Formula & Space group & Case & Method & Remark & Result & experiment \\
\hline
SnWSeTe3 & P3m1 & at 3 GPa & LDA & - & DOS near E_F (about ±0.2 eV) 0.398 states/eV per atom & - \\
IrNiSi2 & Pmn21 & - & WC & - & DOS near E_F (about ±0.2 eV) 0.171 states/eV per atom & - \\
TaSe2 & P63/mmc & at 2 GPa & PBE+D3(BJ) & - & DOS near E_F (about ±0.2 eV) 0.819 states/eV per atom; orientationally averaged unscreened plasma frequency 3.086 eV; ab-plane unscreened plasma frequency 3.431 eV; ħω_p,c 2.243 eV; orientationally averaged ρλ figure of merit 15.77 10⁻¹⁶ Ω m²; in-plane ρλ product 12.03 10⁻¹⁶ Ω m² & TaSe2 (P63/mmc): plasma energy = 0.746 eV (along c, from the spectral weight below 2,000 cm⁻¹, by infrared reflectivity, on a single crystal) \\
ReMoO6 & P4/mmm & +1.6% biaxial strain in the (001) plane & PBEsol & - & DOS near E_F (about ±0.2 eV) 0.164 states/eV per atom; half-trace of the in-plane stress tensor (compression negative) 9.658 GPa & - \\
AgInH2O2 & Amm2 & - & rev-vdW-DF2 & - & DOS near E_F (about ±0.2 eV) 0.007 states/eV per atom & - \\
SnZnSe2 & R-3m & - & PBE & - & DOS near E_F (about ±0.2 eV) 0.125 states/eV per atom & - \\
HfZr2Ni3Al3 & Amm2 & biaxial ε_∥ = +3%, (001) plane & PBE & - & DOS near E_F (about ±0.2 eV) 0.543 states/eV per atom; E_strained − E_unstrained 17.99 meV atom⁻¹; half-trace of the in-plane stress tensor (compression negative) 5.957 GPa & - \\
NbO2 & I41/amd & -3% biaxial strain in the (001) plane & WC & - & DOS near E_F (about ±0.2 eV) 0.203 states/eV per atom & - \\
CoNiPBr & P3m1 & - & LDA & doubtful & DOS near E_F (about ±0.2 eV) 0.601 states/eV per atom; spin polarisation of the electronic states near the Fermi level -29.68 % & - \\
HfCrFe2 & P4/mmm & [001] axis strained uniaxially by -2.4% & LDA & - & DOS near E_F (about ±0.2 eV) 1.158 states/eV per atom; average Fermi velocity 1.988 10⁵ m/s & - \\
cubic lanthanum iron oxide & - & at 4 GPa & revPBE & - & DOS near E_F (about ±0.2 eV) 0.459 states/eV per atom; spin polarisation of the electronic states near the Fermi level -54.03 % & - \\
Zn2SnS2Se & Imm2 & - & PBE & - & DOS near E_F (about ±0.2 eV) 0.202 states/eV per atom & - \\
W2CSi & R-3m & lattice fixed to that of Ta2CSi & revPBE & - & DOS near E_F (about ±0.2 eV) 0.709 states/eV per atom; average Fermi velocity 3.837 10⁵ m/s & - \\
Ga3PSb2 & P3m1 & +3% uniaxial strain along [11-20], other dimensions held & PBEsol & - & DOS near E_F (about ±0.2 eV) 0.051 states/eV per atom; E_strained − E_unstrained 6.864 meV atom⁻¹; axial stress under uniaxial loading (tensile positive) 2.947 GPa & - \\
PtAu & Pm-3m & - & PBE & - & DOS near E_F (about ±0.2 eV) 0.763 states/eV per atom; average Fermi velocity 4.193 10⁵ m/s; polycrystalline shear modulus in the Voigt-Reuss-Hill approximation 29.79 GPa; polycrystalline Young's modulus (Hill) 84.80 GPa; Hill-averaged Poisson ratio 0.423 & - \\
La2AuGe3Si3 & Amm2 & at 2 GPa & PBE & - & DOS near E_F (about ±0.2 eV) 0.296 states/eV per atom & - \\
La2RuSbO6 & Fm-3m & - & PBE & - & DOS near E_F (about ±0.2 eV) 0.247 states/eV per atom & - \\
CdI2-type FeBr2 & P-3m1 & +2% uniaxial strain along [11-20], other dimensions held & rev-vdW-DF2 & - & DOS near E_F (about ±0.2 eV) 0.989 states/eV per atom; average Fermi velocity 1.170 10⁵ m/s; spin polarisation of the electronic states near the Fermi level -100 %; maximum local spin moment 3.457 μ_B; E_strained − E_unstrained 1.849 meV atom⁻¹; axial stress under uniaxial loading (tensile positive) 1.226 GPa & unstrained FeBr2 (P-3m1): ordered moment = 3.9 μB (for Fe) \\
Ag2Cu3AuSn2 & Pm & biaxial ε_∥ = +1%, (001) plane & r2SCAN & - & DOS near E_F (about ±0.2 eV) 0.253 states/eV per atom & - \\
corundum-type dititanium trioxide & R-3c & [11-20] axis strained uniaxially by -0.5% & GFN1-xTB (tight binding) & - & DOS near E_F (about ±0.2 eV) 1.795 states/eV per atom; E_strained − E_unstrained 0.102 meV atom⁻¹; axial stress under uniaxial loading (tensile positive) -0.810 GPa & - \\
delta-Pd2Al3 & - & - & r2SCAN & - & DOS near E_F (about ±0.2 eV) 0.214 states/eV per atom & - \\
Ta3Cr3Ga2 & Pmm2 & - & r2SCAN & doubtful & DOS near E_F (about ±0.2 eV) 0.696 states/eV per atom; spin polarisation of the electronic states near the Fermi level 0.46 %; maximum local spin moment 2.192 μ_B & - \\
Ni4AgCuSn2 & R-3m & - & r2SCAN & - & DOS near E_F (about ±0.2 eV) 0.527 states/eV per atom & - \\
B2 ZnY & - & - & r2SCAN & - & DOS near E_F (about ±0.2 eV) 0.893 states/eV per atom; average Fermi velocity 3.925 10⁵ m/s & - \\
Al2B2N3Sb & P3m1 & at 10 GPa & RPBE & - & DOS near E_F (about ±0.2 eV) 0.164 states/eV per atom & - \\
Co2ZrSi6 & P-3m1 & - & PBEsol & - & DOS near E_F (about ±0.2 eV) 0.308 states/eV per atom & - \\
Ge3C & P-4m2 & - & PBEsol & doubtful & DOS near E_F (about ±0.2 eV) 0.075 states/eV per atom & - \\
Zr3Ta2 & P3m1 & - & PBEsol & - & DOS near E_F (about ±0.2 eV) 1.433 states/eV per atom & - \\
ordered TaSi0.5Ge1.5 & Amm2 & lattice fixed to that of W2SiGe3 & RPBE & - & DOS near E_F (about ±0.2 eV) 0.272 states/eV per atom & - \\
Ru3PtVSi5 & P4mm & - & PBE & - & DOS near E_F (about ±0.2 eV) 0.388 states/eV per atom & - \\
ordered Sn0.5Si1.5GeC & Pmm2 & biaxial ε_∥ = +0.8%, (001) plane & PBEsol & - & DOS near E_F (about ±0.2 eV) 0.293 states/eV per atom; half-trace of the in-plane stress tensor (compression negative) 1.035 GPa & - \\
VMoSSe3 & P3m1 & - & r2SCAN+rVV10 & - & DOS near E_F (about ±0.2 eV) 0.077 states/eV per atom; spin polarisation of the electronic states near the Fermi level -46.52 %; maximum local spin moment 1.066 μ_B & - \\